{"formula": "tetragonal Lu2OY2", "sg": "#123", "xc": "AM05", "cell volume per atom [Å^3/atom]": 22}
{"formula": "hexagonal AsCuHg", "sg": "#186", "xc": "SOGGA", "cell volume per atom [Å^3/atom]": 21}
{"formula": "rhombohedral S3Sc2", "sg": "#148", "xc": "DFT (PBEsol)", "cell volume per atom [Å^3/atom]": 21}
{"formula": "brownmillerite Sr2In2O5", "sg": "Ima2", "case": "-1% uniaxial strain along [001]", "xc": "DFT (PBEsol)", "cell volume per atom [Å^3/atom]": 15, "measured": "unstrained Sr2In2O5 (Ima2): volume = 15.46 Å³/atom (diffraction)"}
{"formula": "monoclinic Cl4F2GeRb2", "sg": "#12", "xc": "r2SCAN0", "cell volume per atom [Å^3/atom]": 25}
{"formula": "trigonal Al2Au3PdZr2", "sg": "#156", "xc": "DFT (r2SCAN)", "cell volume per atom [Å^3/atom]": 18}
{"formula": "kesterite Cu2ZnGeS4", "sg": "I-4", "xc": "PET-OMAD-S (machine-learned potential)", "cell volume per atom [Å^3/atom]": 18}
{"formula": "tetragonal HfPd6Zn", "sg": "#123", "case": "biaxial ε∥ = +0.75%, (001) plane", "xc": "SevenNet-0 (machine-learned potential)", "cell volume per atom [Å^3/atom]": 16}
{"formula": "tetragonal IrRuW2", "sg": "#123", "xc": "DFT (LDA)", "cell volume per atom [Å^3/atom]": 14}
{"formula": "MgCd4Se5", "sg": "R3m", "xc": "HISS", "cell volume per atom [Å^3/atom]": 28}
{"formula": "tetragonal Al2AsInP2", "sg": "#119", "case": "-2.4% uniaxial strain parallel to [110]", "xc": "DFT (PBEsol)", "cell volume per atom [Å^3/atom]": 23}
{"formula": "fluorite CdF2", "sg": "Fm-3m", "case": "-2.25% uniaxial strain along [111]", "xc": "PBEsol+D3", "cell volume per atom [Å^3/atom]": 13, "measured": "unstrained CdF2 (Fm-3m): volume = 13.03 Å³/atom (diffraction)"}
{"formula": "Al2Se3", "sg": "Imm2", "xc": "PET-MAD-S 1.6 (machine-learned potential)", "cell volume per atom [Å^3/atom]": 25, "measured": "Al2Se3 (Cc): volume = 24.63 Å³/atom (diffraction)"}
{"formula": "LaInGe", "sg": "P3m1", "xc": "DFT (PBEsol)", "cell volume per atom [Å^3/atom]": 26}
{"formula": "trigonal AsB3PSb", "sg": "#156", "xc": "PET-MAD-S 1.6 (machine-learned potential)", "cell volume per atom [Å^3/atom]": 14}
{"formula": "tetragonal AuZn3Zr4", "sg": "#123", "xc": "DFT (PBEsol)", "cell volume per atom [Å^3/atom]": 18}
{"formula": "tetragonal Au2MgMo", "sg": "#123", "xc": "BLYP", "cell volume per atom [Å^3/atom]": 18}
{"formula": "monoclinic Ag2BiSbSe4", "sg": "#10", "xc": "DFT (PBEsol)", "cell volume per atom [Å^3/atom]": 23}
{"formula": "monoclinic PSi", "sg": "#12", "xc": "r2SCAN+D4", "cell volume per atom [Å^3/atom]": 21, "measured": "PSi (Cmc21): volume = 20.64 Å³/atom (293 K, diffraction)"}
{"formula": "Rh4Co", "sg": "I4/m", "xc": "r2SCAN+rVV10", "cell volume per atom [Å^3/atom]": 13}
{"formula": "hexagonal Ga3Ir2Ti3", "sg": "#189", "xc": "PET-OMAD-S (machine-learned potential)", "cell volume per atom [Å^3/atom]": 15}
{"formula": "rock-salt CdSe", "case": "biaxial ε∥ = +1%, (001) plane", "xc": "hybrid DFT (HSE06)", "cell volume per atom [Å^3/atom]": 23, "measured": "unstrained CdSe (P63mc): volume = 28.05 Å³/atom (diffraction)"}
{"formula": "tetragonal Hf2N3Y", "sg": "#139", "xc": "PET-MAD-S 1.6 (machine-learned potential)", "cell volume per atom [Å^3/atom]": 13}
{"formula": "orthorhombic ordered Zn0.25Hg0.75Te", "sg": "#38", "xc": "revPBE0", "cell volume per atom [Å^3/atom]": 34}